First-principles data

Within PET-MAD-S 1.6 (machine-learned potential), ordered InP0.2As0.8 (1 0 0) [I-4m2, tetragonal] (6.4 Å thick) is found to have a specific surface energy of 0.66 J m-2.
InFe3O6 [R3, rhombohedral] was studied in HSEsol, where its computed largest Eg near the Fermi energy equals 3.199 eV, its computed energy of the lowest unoccupied state relative to the highest occupied state equals 3.199 eV and its maximum site-projected spin moment equals 4.166 μ_B.
Within rev-vdW-DF2, rhombohedral chromium trichloride [R-3, rhombohedral] is found to have a cell volume per atom of 21.8 Å³ per atom. In experiments on CrCl3 (P3212), the volume is 22.60 Å³/atom (diffraction).
Within r2SCAN+D3(BJ), a neutral Se-on-Te antisite in Hf2SSe2Te [P3m1] (24-atom cell, from the pure elements) is found to have a formation energy of -0.93 eV.
Within LDA, an atomically thin sheet of HfSSe [P3m1, trigonal] (2-layer stack) (remark: doubtful) is found to have an E_vac − E_VBM of 5.90 eV.
Sn substituting for Al (site 2 of 4) in Al4Se3S [P3m1] (1 in 16) was studied in HSE06, where its computed largest Eg near the Fermi energy equals 1.398 eV and its computed energy of the lowest unoccupied state relative to the highest occupied state equals 0.000 eV.
The (11-20) surface of AgCoO2 [R-3m] (5.7 Å film) was studied in PBEsol, where its ⟨dNN⟩ equals 1.891 angstrom, its z_max − z_min of the slab's atomic positions equals 4.189 angstrom and its min. internuclear distance equals 1.815 angstrom.
Within r2SCAN, TiTaSi4 (1 1 0) [F222, orthorhombic] (8.3 Å thick) is found to have a specific surface energy of 2.57 J m-2.